Computed values

Formula  Symmetry  System  Functional  Remark  Result  observed
wurtzite aluminium nitride  #186  -  DFT (r2SCAN)  -  arithmetic mean of the Voigt and Reuss shear moduli 132.8 GPa; E_Hill 329.3 GPa; second-order elastic constant C11 408.6 GPa; second-order elastic constant C12 138.3 GPa; second-order elastic constant C13 105.0 GPa  shear modulus = 130 GPa, Young's modulus = 350 GPa (hexagonal, ceramic), C11 = 411 GPa (wurtzite, single crystal, Brillouin scattering), C12 = 140 GPa, C13 = 99 GPa (wurtzite, 298 K)
Cl6 Mg2 Zn1  #12  (001) plane strained biaxially by +2%  PBE+D3(BJ)  without LO-TO splitting  highest optical phonon frequency at Γ 309 1/cm  -
CuInOS  R3m  -  DFT (PBE)  -  calculated energy gap 0.00 eV  -
Ag2 F6 Mn2 O1  #227  -  PBE+U  -  a-axis lattice constant 10.69 Å  -
Pb3Cd3S2Se4  P4mm  +0.8% biaxial strain in the (110) plane  PET-OMat-S (machine-learned potential)  -  average volume per atom 26.5 Å³ per atom  -
M'-LuTaO4  P2/c  +0.5% uniaxial strain along [010]  AM05  -  calculated lowest direct bandgap 4.341 eV  -
Au1 Ge1 Hf1  #189  at 2 gigapascals  DFT (PBE)  -  DOS within ~0.2 eV of E_F 0.598 states/eV per atom  -
Fe1 O3 P1  #160  (0001) plane strained biaxially by -1.5%  LAK  -  net spin moment 0.00 Bohr magnetons per atom  -
S1 Se1 Te2 Zn4  #156  -  MACE-MPA-0 (machine-learned potential)  -  arithmetic mean of the Voigt and Reuss shear moduli 20.35 GPa; E_Hill 53.53 GPa; second-order elastic constant C11 74.51 GPa; second-order elastic constant C12 37.66 GPa; second-order elastic constant C13 27.89 GPa; second-order elastic constant C33 100.1 GPa  -
Cl6 Rb2 W1 Zr1  #164  -  MACE-MPA-0 (machine-learned potential)  doubtful: it relaxed to a cell whose proportions differ from the given one's by over 8%; without LO-TO splitting  highest optical phonon frequency at Γ 259 1/cm  -
Co (cobalt metal)  #225  -  DFT (PBEsol)  -  second-order elastic constant C12 192.5 GPa; second-order elastic constant C44 162.4 GPa; maximum atom-resolved spin moment 1.612 μ_B  C12 = 160 GPa (298 K), C44 = 92 GPa (298 K); Co (cubic close-packed (fcc), nanocrystalline, Fm-3m): ordered moment = 1.8 μB (film, 21.6 nm, for Co, 300 K, SQUID magnetometry)
chalcopyrite CuGaS2  I-42d  started as Cc  revPBE+D3(BJ)  -  relative energy E_rel (reference: I-42d structure) 0.000 meV/atom  -
ordered Ta0.375Nb0.625N  #6  -  DFT (PBEsol)  -  enthalpy of formation -1.30 eV atom⁻¹  -
Al1 In1 Se3  #155  -  SevenNet-l3i5 (machine-learned potential)  -  lowest optical phonon frequency at Γ (imaginary shown as negative) 43.21 1/cm  -
Al4 As2 P1 Sb1  #38  -  DFT (PBE)  -  electron band mass 0.14 mₑ  -
Mg14 Na1 Nb1  #187  (11-20) plane strained biaxially by +3%  DFT (PBEsol)  -  lattice parameter c 10.46 Å; crystallographic density D_x 2.058 g/cm3; average nearest-neighbor distance 3.068 Å; shortest Nb–neighbor distance in the first coordination shell 3.028 Å; longest Nb bond length in the first coordination shell 3.230 Å; strain along the (11-20) plane normal -1.902 %  -
Al1 B1 N2  #160  at 10 gigapascals  rev-vdW-DF2  -  average volume per atom 8.0 Å³ per atom  -
CsMnI3 (cesium manganese triiodide)  #194  (0001) plane strained biaxially by +1%  DFT (PBE)  -  maximum atom-resolved spin moment 4.226 μ_B; strain energy 0.426 meV/atom; direction-averaged in-plane stress σ_ip (positive for tension) 0.210 GPa  unstrained CsMnI3 (P63/mmc): ordered moment = 3.7 μB (for Mn, at a low temperature, by neutron scattering)
Au1 Ni2  #139  AFM, alternating (110) planes  DFT (PBE)  -  calculated energy gap 0.00 eV  -
Pb2ZrTaO6  P4/mmm  -1.5% biaxial strain in the (001) plane  WC  -  average volume per atom 13.5 Å³ per atom  -
ordered AlP0.6Sb0.4  #160  -  DFT (r2SCAN)  -  electron band mass 0.36 mₑ  -
In1 N7 Sc6  #166  (0001) in-plane biaxial strain of +3%, no out-of-plane cell relaxation  DFT (PBEsol)  -  average nearest-neighbor distance 2.287 Å; shortest N–neighbor distance in the first coordination shell 2.264 Å; longest N bond length in the first coordination shell 2.343 Å  -
ordered InP0.4As0.6  #44  (010) plane strained biaxially by +0.75%  GFN1-xTB (tight binding)  -  strain energy 0.821 meV/atom; direction-averaged in-plane stress σ_ip (positive for tension) 0.641 GPa  -
wurtzite GaAs  P63mc  -2.25% uniaxial strain along [11-20]  GFN1-xTB (tight binding)  -  strain energy 3.290 meV/atom; uniaxial normal stress (compression negative) -2.001 GPa  -